Calculated properties

ordered CsBaCl₁.₅Br₁.₅ [Pmm2, no. 25] by PET-MAD-S 1.6+D3(BJ) (machine-learned potential) (remark: without LO-TO splitting) → highest Γ-point phonon frequency 234 cm^-1
NaMgAlSe₃ (sodium magnesium aluminum selenide) [C2/c, no. 15] by PBEsol (remark: without LO-TO splitting) → highest Γ-point phonon frequency 438 cm^-1
ScGaN2 [R-3m], +1% biaxial strain in the (10-10) plane by PBE (remark: without LO-TO splitting) → highest Γ-point phonon frequency 612 cm^-1
MgSc intermetallic [Pm3̄m, no. 221], same cell size and shape as MgEr by r2SCAN (remark: without LO-TO splitting) → highest Γ-point phonon frequency 221 cm^-1
MoWO₅ (molybdenum tungsten oxide) [Amm2, no. 38] by CHGNet 0.3.0 (machine-learned potential) (remark: without LO-TO splitting) → highest Γ-point phonon frequency 783 cm^-1
PbSnO3 [Cmcm] by MACE-MPA-0+D3(BJ) (machine-learned potential) (remark: without LO-TO splitting) → highest Γ-point phonon frequency 607 cm^-1
Be₃La₂P₄ (beryllium lanthanum phosphide) [P6̄m2, no. 187] by AM05 (remark: without LO-TO splitting) → highest Γ-point phonon frequency 717 cm^-1
K₂PbHfO₄ (potassium lead hafnium oxide) [P3̄m1, no. 164] by MACE-MPA-0 (machine-learned potential) (remark: without LO-TO splitting) → highest Γ-point phonon frequency 418 cm^-1
LuAlTa₂O₈ (lutetium aluminum tantalum oxide) [P2, no. 3] by SevenNet-l3i5 (machine-learned potential) (remark: without LO-TO splitting) → highest Γ-point phonon frequency 802 cm^-1
B2 CoFe [Pm-3m] by PBEsol (remark: without LO-TO splitting) → highest Γ-point phonon frequency 258 cm^-1
TaTiN2 [P4/mmm], +2.4% biaxial strain in the (001) plane by LDA (remark: without LO-TO splitting) → highest Γ-point phonon frequency 575 cm^-1
ordered MgSn₀.₅Ge₀.₅O₃ [R3, no. 146] by PBE (remark: without LO-TO splitting) → highest Γ-point phonon frequency 665 cm^-1
PbYPS [P4/mmm, no. 123], biaxially strained by +2.4% in the (001) plane, cell otherwise fixed by SevenNet-0 (machine-learned potential) (remark: without LO-TO splitting) → highest Γ-point phonon frequency 202 cm^-1
double perovskite MoZnBa₂O₆ by r2SCAN (remark: without LO-TO splitting) → highest Γ-point phonon frequency 779 cm^-1 [measured: highest zone-centre phonon = 785 cm⁻¹ (powder, Raman)]
WSiC2 [P-4m2] by SevenNet-0 (machine-learned potential) (remark: without LO-TO splitting) → highest Γ-point phonon frequency 685 cm^-1
NiSc₂O₄ (nickel scandium oxide) [I4/mmm, no. 139] by PET-OMat-S (machine-learned potential) (remark: without LO-TO splitting) → highest Γ-point phonon frequency 776 cm^-1
Ru₂CoNiSi₈ (ruthenium cobalt nickel silicide) [Cm, no. 8] by PET-OMat-S (machine-learned potential) (remark: without LO-TO splitting) → highest Γ-point phonon frequency 397 cm^-1
ordered Hf₀.₂₅Ti₀.₇₅O₂ [Immm, no. 71], biaxially strained by +2.25% in the (001) plane, cell otherwise fixed by PBEsol (remark: without LO-TO splitting) → highest Γ-point phonon frequency 761 cm^-1
GeSi7 [Pmm2], +1.5% shear strain between [100] and [010] by r2SCAN (remark: without LO-TO splitting) → highest Γ-point phonon frequency 510 cm^-1
Y6ScGaN8 [P2/m] by PET-OMAD-S (machine-learned potential) (remark: without LO-TO splitting) → highest Γ-point phonon frequency 592 cm^-1
zinc blende gallium antimonide [F4̄3m, no. 216] by RPBE+D4 (remark: without LO-TO splitting) → highest Γ-point phonon frequency 230 cm^-1 [measured: highest zone-centre phonon = 225.6 cm⁻¹ (zinc blende, Raman scattering)]
O3-type sodium chromium disulfide by PBE (remark: without LO-TO splitting) → highest Γ-point phonon frequency 319 cm^-1
Ruddlesden-Popper strontium orthotitanate [I4/mmm, no. 139], under biaxial strain of -1.5% in the (100) plane by PBEsol (remark: without LO-TO splitting) → highest Γ-point phonon frequency 588 cm^-1 [measured: unstrained Sr2TiO4 (I4/mmm): highest zone-centre phonon = 578 cm⁻¹ (powder, Raman)]
SrAlSn intermetallic [P6̄m2, no. 187], same cell size and shape as SrAlGe by PET-OMat-S (machine-learned potential) (remark: without LO-TO splitting) → highest Γ-point phonon frequency 406 cm^-1